{"formula": "MgCdCr4Se8", "sg": "F-43m", "case": "spins alternating (001) planes", "xc": "PBE", "computed bandgap [eV]": 0.88}
{"formula": "cubic BaEu2MoO6", "sg": "Fm-3m, cubic", "xc": "PBE+U", "ΔHf [eV per atom]": -2.58}
{"formula": "cubic Laves phase SrPd2", "sg": "Fd-3m", "xc": "PET-MAD-S 1.6 (machine-learned potential)", "bulk modulus K [GPa]": 91}
{"formula": "tetragonal LaCuOS", "sg": "P4/nmm, tetragonal", "case": "under biaxial strain of -2% in the (001) plane", "xc": "HSE06", "computed bandgap [eV]": 2.87, "expt.": "unstrained LaCuOS (P4/nmm): optical gap 3.1 eV (reflectivity)"}
{"formula": "rhombohedral ordered InP0.8As0.2", "sg": "R3m, rhombohedral", "case": "under +2.25% shear between [0001] and [1-100]", "xc": "HSE06", "computed bandgap [eV]": 1.03}
{"formula": "rock-salt TiN", "case": "uniaxial strain ∥ [001]: +2%", "xc": "GFN1-xTB (tight binding)", "remark": "without LO-TO splitting", "highest-frequency Γ mode without LO–TO splitting [cm^-1]": 297}
{"formula": "trigonal MgCd2ZnO4", "sg": "P3m1, trigonal", "xc": "LDA", "directional harmonic mean hole mass ⟨1/mh*⟩⁻¹ [m0]": 0.291}
{"formula": "cubic Cr2CoGa", "sg": "Fm-3m, cubic", "xc": "SevenNet-l3i5 (machine-learned potential)", "V/N [Å³ per atom]": 12.4}
{"formula": "orthorhombic Li2GeO3", "sg": "Cmc21, orthorhombic", "xc": "PBE", "longest center-to-vertex distance in the O coordination polyhedron [Å]": 1.967}
{"formula": "tetragonal TiWTe8", "sg": "P422, tetragonal", "xc": "PBEsol", "remark": "doubtful: it includes the strain energy of another functional's geometry", "ΔHf [eV per atom]": -0.21}
{"formula": "Ag3Sb3Bi2", "sg": "Pm", "case": "at 1.5 GPa", "xc": "PBEsol", "V/N [Å³ per atom]": 23.9}
{"formula": "orthorhombic NbW3Se8", "sg": "Imm2, orthorhombic", "case": "uniaxial strain ∥ [001]: -3%", "xc": "PBE+D3(BJ)", "V/N [Å³ per atom]": 19.7}
{"formula": "monoclinic NiCu4", "sg": "C2/m, monoclinic", "case": "under biaxial strain of +3% in the (001) plane", "xc": "PBE", "a [Å]": 8.705, "unit-cell edge length b [Å]": 2.627, "unit cell dimension c [Å]": 6.251, "crystal density [g cm⁻³]": 8.695, "average distance from each atom to its closest neighbor [Å]": 2.506, "minimum first-shell distance around Ni [Å]": 2.500}
{"formula": "Ba2ZrSnO6", "sg": "P4/mmm", "case": "-2% uniaxial strain along [001]", "xc": "PBE", "effective mass of electrons [m0]": 0.33}
{"formula": "trigonal CoAl2", "sg": "P-3m1, trigonal", "xc": "PET-OMat-S (machine-learned potential)", "elastic constant C44 [GPa]": 47.28, "Poisson's ratio νH in the Hill approximation": 0.307, "longitudinal sound velocity vl (polycrystalline) [km/s]": 6.343, "vt (polycrystal) [km/s]": 3.345, "Debye temperature from elastic constants [K]": 465.9}
{"formula": "tetragonal Sr2ZrTiO6", "sg": "P4/mmm, tetragonal", "xc": "PBEsol", "crystal density [g cm⁻³]": 5.228, "average distance from each atom to its closest neighbor [Å]": 2.134, "a [Å]": 4.036, "unit cell dimension c [Å]": 8.002, "average Zr-site bond length (6 nearest neighbors) [Å]": 2.043}
{"formula": "rhombohedral SrHfP2", "sg": "R-3m, rhombohedral", "xc": "SevenNet-l3i5 (machine-learned potential)", "bulk modulus K [GPa]": 82}
{"formula": "trigonal HgMg2S2Se", "sg": "P3m1, trigonal", "xc": "PBEsol", "crystal density [g cm⁻³]": 4.402, "average distance from each atom to its closest neighbor [Å]": 2.489, "a [Å]": 4.128, "unit cell dimension c [Å]": 10.03, "average Mg-site bond length (4 nearest neighbors) [Å]": 2.512}
{"formula": "orthorhombic ordered Mo0.25W0.75S2", "sg": "Imm2, orthorhombic", "case": "under biaxial strain of -3% in the (010) plane", "xc": "r2SCAN+rVV10", "remark": "doubtful", "effective mass of electrons [m0]": 0.49}
{"formula": "rhombohedral BiFeO3", "sg": "R3c, rhombohedral", "case": "under biaxial strain of -1.5% in the (0001) plane", "xc": "PBE", "remark": "not the ground state; doubtful", "near-Fermi-level density of states (DOS, window half-width ≈ 0.2 eV) [states/eV per atom]": 0.624}
{"formula": "In2GaAlO6", "sg": "P-6m2", "xc": "HSE06@PBE", "computed bandgap [eV]": 3.15}
{"formula": "AlTaO4", "sg": "I-4m2", "case": "-3% biaxial strain in the (001) plane", "xc": "PBE", "strain perpendicular to the (001) plane [%]": 3.775}
{"formula": "monoclinic Cd6S3Se2Te", "sg": "Cm, monoclinic", "xc": "Stillinger-Weber (force field)", "bulk modulus K [GPa]": 55}
{"formula": "Ga2AlAsSb2", "sg": "P3m1", "case": "+1.5% biaxial strain in the (0001) plane", "xc": "SevenNet-l3i5 (machine-learned potential)", "minimum optical phonon frequency ω_min at the Γ point (imaginary modes negative) [cm^-1]": 42.74}
{"formula": "monoclinic ScGaSi2O7", "sg": "C2, monoclinic", "xc": "SevenNet-l3i5 (machine-learned potential)", "minimum optical phonon frequency ω_min at the Γ point (imaginary modes negative) [cm^-1]": 141.7}
{"formula": "GdB3O6", "sg": "C2/c", "xc": "PBEsol", "total magnetic moment per atom [Bohr magnetons per atom]": 0.70}
{"formula": "orthorhombic SnBi", "sg": "Cmce, orthorhombic", "xc": "PBE", "V/N [Å³ per atom]": 30.2}
{"formula": "MnFeRh2", "sg": "P4/mmm", "xc": "MACE-MPA-0 (machine-learned potential)", "V/N [Å³ per atom]": 13.9}
{"formula": "L12 TiPd3", "sg": "Pm-3m, cubic", "xc": "EAM (force field)", "V/N [Å³ per atom]": 15.7, "expt.": "volume 13.94 Å³/atom (diffraction)"}
{"formula": "rhombohedral MgCoO2", "sg": "R-3m, rhombohedral", "case": "pressurized to 6 GPa", "xc": "PBEsol", "a [Å]": 2.909, "unit cell dimension c [Å]": 14.57, "crystal density [g cm⁻³]": 5.377, "average distance from each atom to its closest neighbor [Å]": 2.061, "minimum first-shell distance around Mg [Å]": 2.049, "longest center-to-vertex distance in the Mg coordination polyhedron [Å]": 2.049}
{"formula": "cubic Cd3P2", "sg": "Pn-3m, cubic", "xc": "PBEsol", "remark": "doubtful", "near-Fermi-level density of states (DOS, window half-width ≈ 0.2 eV) [states/eV per atom]": 0.100}
{"formula": "Ga3AlN4", "sg": "Pmc21", "case": "-1.5% uniaxial strain along [100]", "xc": "PBE", "E_strain [meV atom⁻¹]": 2.434, "stress along the uniaxial loading direction (positive for tension) [GPa]": -4.442}